Calculated properties

formula & symmetry & case & measured & theory & remark & result \\
\hline
Be3Cd3Se2Te4 & No. 156 & - & - & AM05+U & - & volume 26.3 Å³ per atom \\
CdZn3Se3Te & No. 156 & under uniaxial strain of +0.75% in the [11-20] direction & - & r²SCAN+D4 & - & theoretical band gap 0.26 eV \\
Y2LuAlO & P4/mmm & at 5 GPa & - & MACE-MPA-0 (machine-learned potential) & - & lowest optical phonon at the zone centre (negative if imaginary) 92.19 cm⁻¹ \\
cubic cesium cadmium chloride & - & - & volume = 28.12 Å³/atom (diffraction) & r2SCAN & - & volume 29.1 Å³ per atom \\
BaAu2Ga2 & No. 139 & - & - & HSE12s & without LO-TO splitting & highest zone-center phonon 160 cm⁻¹ \\
InAlB2N4 & No. 121 & - & - & r2SCAN & doubtful & hole mass (harmonic mean over directions) 0.621 m_e \\
Al5P3As2 & No. 8 & - & - & BEEF-vdW & - & theoretical band gap 1.68 eV \\
Cs2RbAsF6 & No. 225 & - & - & HSE06 & - & theoretical band gap 5.75 eV \\
Sn2S3Se & P-3m1 & - & - & HSE06+D3(BJ) & - & formation energy -0.57 eV per atom \\
MoInO4 & No. 109 & - & - & LDA & - & magnetic moment 0.05 μB per atom \\
BaMg2O3 & Immm & - & - & optB86b-vdW & - & formation energy -2.88 eV per atom \\
Fr6H2BrCl3 & Cm & +3% biaxial strain in the (100) plane, other dimensions held & - & PET-MAD-S 1.6 (machine-learned potential) & - & energy relative to the unstrained cell 5.107 meV/atom; mean in-plane stress, positive in tension 0.591 GPa \\
Sr2MgSe3 & No. 71 & - & - & PBEsol & - & mean electronic relative permittivity 5.942; long-wavelength refractive index (mean over directions) 2.438 \\
Ba2SeH2 & P-3m1 & - & - & HSE06 & - & formation energy -1.24 eV per atom \\
Mn3Si & Pm-3n & - & - & r²SCAN-L & - & magnetic moment 0.69 μB per atom \\
Sn3Ge8Pb & No. 156 & - & - & LDA & - & bulk modulus 58 GPa \\
Sn3Mg3Se5Te & No. 156 & - & - & r2SCAN & doubtful & hole mass (harmonic mean over directions) 1.368 m_e \\
InAl2P2As & No. 119 & uniaxial [110] strain of -3.6%, laterally clamped & - & PBEsol & - & energy relative to the unstrained cell 10.42 meV/atom; uniaxial stress, positive in tension -4.076 GPa \\
V5Fe & No. 123 & with the lattice vectors of Ta5Fe & - & PBEsol & doubtful; without LO-TO splitting & highest zone-center phonon 185 cm⁻¹ \\
Ra2HgSeO6 & No. 225 & - & - & HISS+SOC & - & volume 14.3 Å³ per atom \\
infinite-layer CaCuO2 & - & under uniaxial strain of -1% in the [100] direction & - & PBEsol & - & lowest optical phonon at the zone centre (negative if imaginary) 108.3 cm⁻¹ \\
MgSn3 & No. 139 & - & - & WC & doubtful & density of states within about 0.2 eV of the Fermi level 0.526 states/eV per atom; mean Fermi velocity 9.849 10⁵ m/s \\
fluorite-type cobalt disilicide & No. 225 & ε_biax = +1% in the (001) plane & - & LAK & - & density of states within about 0.2 eV of the Fermi level 0.333 states/eV per atom; mean Fermi velocity 7.616 10⁵ m/s; energy relative to the unstrained cell 1.171 meV/atom; mean in-plane stress, positive in tension 1.859 GPa \\
Cr2MoFe & No. 225 & - & - & LDA & not the ground state; doubtful & mean Fermi velocity 1.796 10⁵ m/s \\
In2Al3As5 & No. 119 & pressure: 1 GPa & - & PBEsol & - & lowest optical phonon at the zone centre (negative if imaginary) 46.05 cm⁻¹ \\
γ-MoC & P-6m2 & - & - & HSE06 & - & volume 10.1 Å³ per atom \\
AgAuIn2Se4 & No. 82 & - & - & HSE06 & - & volume 27.9 Å³ per atom \\
MnRh2Al3 & P4/mmm & on the lattice of MnCo2Al3 & - & PBEsol & without LO-TO splitting & highest zone-center phonon 457 cm⁻¹ \\
CdO & R3m & - & CdO (rock salt, Fm-3m): smallest direct gap = 2.3 eV & r2SCAN & doubtful: the gap is so narrow that the bands may be crossed or inverted & theoretical smallest direct gap 0.102 eV \\
vanadium digermanide & No. 70 & - & - & r²SCAN+rVV10 & - & theoretical band gap 0.00 eV \\
PdNiGe & No. 129 & under uniaxial strain of +1% in the [001] direction & - & rev-vdW-DF2 & - & volume 14.0 Å³ per atom \\
Ga2AlBSb4 & P3m1 & -2% biaxial strain in the (0001) plane & - & MACE-MPA-0 (machine-learned potential) & - & energy relative to the unstrained cell 7.532 meV/atom; mean in-plane stress, positive in tension -2.271 GPa \\